calcite-type gallium borate; r2SCAN meta-GGA; volume: 8.6 Å³ per atom; vs experiment: volume = 8.53 Å³/atom (100 K, diffraction)
Sn6Sb4OTe (space group Cm, no. 8); r2SCAN meta-GGA; volume: 28.8 Å³ per atom
scandium(III) sulfide (space group C2/m, no. 12); r2SCAN meta-GGA; bulk modulus: 42 GPa
CaTa2O6 (space group Pm-3); r2SCANh; formation energy: -3.21 eV per atom
Sr5Ca2Mg4O5N4 (space group R3m, no. 160); DD-r2SCANH with spin-orbit coupling; excess of the least direct gap over the band gap by DD-r2SCANH: 0.40 eV
TiMnCo (space group Imma); r2SCAN meta-GGA; largest atomic moment: 2.98 μB; magnetisation: 0.87 T; size of the spin polarisation at Fermi level: 7 %; lead of parallel spins over the best other order: 115 meV per magnetic atom
CaMoS4 (space group C2/m, no. 12); r2SCAN meta-GGA; formation energy: -1.11 eV per atom
LiNi16IrO18 (space group P-31m, no. 162); r2SCAN+U; bulk modulus: 200 GPa
CdAlSbTe (space group R3m, no. 160), point defect H_i; the study of a defect (r2SCAN, against HSE06's band edges); defect's formation energy in mid-gap, under the growth that favours it: 1.76 eV
Ca7Mn16BeAs16 (space group Pm); r2SCAN meta-GGA; computed band gap: 0.96 eV
Ba5NiBi2 (space group Pbam); r2SCAN+rVV10; formation energy: -0.71 eV per atom
Ag20Bi3RuF32 (space group I-42m, no. 121); r2SCAN meta-GGA; density: 7.09 g/cm³; energy above competing phases: 44 meV/atom; cohesive energy: 3.26 eV/atom
In29Ir3O48 (space group R-3, no. 148); HSE06 hybrid DFT; volume: 12.8 Å³ per atom
RbMg2AsI2 (space group P-4m2, no. 115); r2SCAN+rVV10; magnetic moment: 0.00 μB per atom
hafnia (space group P42/nmc, no. 137); r2SCAN meta-GGA; computed least direct gap: 5.34 eV; vs experiment: HfO2 (phase not stated): smallest direct gap = 5.9 eV
PtGeAs (space group P213, no. 198), (100) surface plane; r2SCAN meta-GGA; work function: 4.82 eV
SrPb2Ir3O11 (space group Pn-3); r2SCAN meta-GGA (remark: the magnetic order is undecided); magnetic moment: 0.02 μB per atom
BiPd2Te3 (space group Cm, no. 8), (111) surface plane, sites: 1; RPA, on RPBE's structures (remark: relaxed again to an a axis 7% longer than its try's); adsorption energy of O in the RPA: 1.64 eV
FeAlCrO4 (space group P4122, no. 91); r2SCAN+U; density: 4.66 g/cm³; energy above competing phases: -4 meV/atom
Ta3Ni4Be2Si2 (space group Immm), (015) surface, no spin; r2SCAN meta-GGA; work function: 4.48 eV
GaTaNb4O12 (space group Cmmm, no. 65); r2SCAN meta-GGA (remark: the magnetic order is undecided); largest atomic moment: 0.38 μB; magnetisation: 0.11 T; size of the spin polarisation at Fermi level: 94 %; lead of parallel spins over the best other order: -0.4 meV per magnetic atom
Pd2RhTe3 (space group Pnma, no. 62); r2SCAN meta-GGA; shear modulus: 24 GPa; Young's modulus: 68 GPa
Ti5NbC6 (space group C2/m); r2SCAN meta-GGA; formation energy: -0.95 eV per atom
Ba4La3H17 (space group R-3); r2SCAN+rVV10; magnetic moment: 0.00 μB per atom